Simulation summary

Compound	Symmetry	Functional	a [angstrom]	observed
Pd2ZrIn	Fm-3m	r2SCAN+D4	6.565	a = 6.553 Å (polycrystal, powder X-ray diffraction)